Calculated properties

Al1 Ga5 Mn2 (C222) / HISS / magnetic moment 1.01 μB/atom
B1 Ca3 O3 P1 (P6₃/mmc), neutral B-site vacancy (VB), 48-atom cell / r2SCAN / mean outward NN displacement Δr around the defect 0.055 Å / maximum change in position of a host atom 0.228 Å
Al1 B4 Cr2 V1 (Pmmm), Zr at the vanadium position (Zr_V), 1 in 4 / PBEsol / density of states within about 0.4 eV of the Fermi energy 0.384 states/eV per atom
Bi4 Rh1 (C2/m), neutral Rh-site vacancy (VRh), 30-atom cell / r2SCAN / mean outward NN displacement Δr around the defect 0.037 Å / maximum change in position of a host atom 0.142 Å
copper metagermanate (C2/m) / r2SCAN (remark: not the ground state; doubtful) / hole eff. mass (directional harmonic avg.) 2.155 m_0
CsFeGaF6 (P312), (11-20) surface, 5.4 Å film / LDA / magnetic moment 0.44 μB/atom
In3 Ru1 Y2 (P6₃/mmc) / PBEsol (remark: without LO-TO splitting) / highest phonon wavenumber at q = 0 (without LO–TO splitting) 244 cm⁻¹
Ba4 Bi2 S1(100) surface (C2/m), 12.3 Å film / r2SCAN+SOC / CBM depth below vacuum 1.87 eV
Tl2HgBr4 (C2/m), (100) surface, 11.8 Å film / PBEsol / E_surf 0.13 J/m2
MgPtPdAl (F-43m), (110) surface, 8.7 Å film / r2SCAN / calculated VBM–CBM gap 0.00 eV
Ga2 Ir1 Sc1 (Cmcm) / PET-MAD-S 1.6 (machine-learned potential) / enthalpy of formation -0.83 eV atom⁻¹
Hf1 N7 Zr6 (C2/m) / optB88-vdW / density of states within about 0.4 eV of the Fermi energy 0.314 states/eV per atom
Co2 La1 (Fd3̄m), Fe at the Co position (FeCo), 1 in 16 / r2SCAN (remark: doubtful: it includes the strain energy of another functional's geometry) / substitution energy 0.18 eV
Al1 In1 Zr2 (P4/mmm) / LDA / density of states within about 0.2 eV of the Fermi energy 0.744 states/eV per atom / Fermi-surface average of vF 3.897 10⁵ m/s
La5IrGa2 (Pbam), (100) surface, 7.9 Å film / HSE06 / E_vac − EF 2.46 eV
Cu4 Ge1 S8 Si1 Zn2 (C2) / HSE06 (remark: doubtful: it includes the strain energy of another functional's geometry) / mixing energy relative to Cu₂ZnGeS₄ and Cu₂ZnSiS₄ in the I4̄ structure 1.432 meV/atom
La3Ga3Al8 (Immm), Hg substituting for Ga (10-fold site), 1 in 9 / HSE06 / density of states within about 0.4 eV of the Fermi energy 0.266 states/eV per atom
Hf1 Mg1 O5 Ti1 (Cmc2₁) / r2SCAN-L (remark: doubtful: it includes the strain energy of another functional's geometry) / enthalpy of formation -3.35 eV atom⁻¹
I1 Na1 O4 (C2/c), Li at the Na position (LiNa), 1 in 4 / HSE06@PBE / calculated maximum bandgap in the neighbourhood of the Fermi energy 4.064 eV / calculated gap between the highest occupied and lowest unoccupied levels 4.064 eV
Mg1 Pt2 Y1(110) surface (Fm3̄m), 4.7 Å film / HSE06 / density of states within about 0.2 eV of the Fermi energy 0.342 states/eV per atom
Se4 Sn1 Zn2 (I4̄), vanadium at the Sn position, 1 in 5 / vdW-DF / net μ_spin per cell 1 μB / maximum spin magnetic moment on a single atom 1.074 μB
antiperovskite Na₃SeH / PBEsol+D3(BJ) / average volume per atom 17.0 Å³/atom
TaMo10 (C2/m) / PBEsol+DMFT / largest paramagnetic-state d-shell local moment at long times 0.069 μB / instantaneous d-shell moment (maximum over sites) 1.753 μB / quasiparticle mass renormalisation 1.093
Ba2 O3 Pd1 (Immm) / vdW-DF-cx / average volume per atom 17.3 Å³/atom [observed: volume = 17.39 Å³/atom (diffraction)]
In2 Mg7(0001) surface (P3̄1m), 7.8 Å film / SevenNet-0 (machine-learned potential) / E_surf 0.46 J/m2
Ag4 Ba1 Zn4(101) surface (I4/m), 8.1 Å film / r2SCAN (remark: doubtful: the cell, or its vacuum, may be too small for this result) / E_surf 0.84 J/m2
Ba3 Ge1 O1 (Pnma) / MACE-MPA-0 (machine-learned potential) / enthalpy of formation -1.35 eV atom⁻¹
Ca1 In1 N1 Sr1 (Cmcm) / r2SCAN+SOC / density of states within about 0.4 eV of the Fermi energy 0.310 states/eV per atom
Hg3 Se1 Te4 Zn2 (Imm2), neutral Se antisite on the Te site (SeTe) (site 4 of 4), 30-atom cell, from the pure elements / r2SCAN+D3(BJ) / defect formation energy -0.27 eV
Nb2 Ta1(001) surface (I4/mmm), 9.8 Å film / r2SCAN+SOC / E_vac − EF 3.61 eV
Al2 Sc1(112̄0) surface (P6/mmm), 8.9 Å film / mBEEF (remark: doubtful: it includes the strain energy of another functional's geometry) / E_surf 1.28 J/m2
Sn4GeSi7 (P1), Bi substituting for Sn (site 2 of 4), 1 in 12 / GAM / density of states within about 0.4 eV of the Fermi energy 0.148 states/eV per atom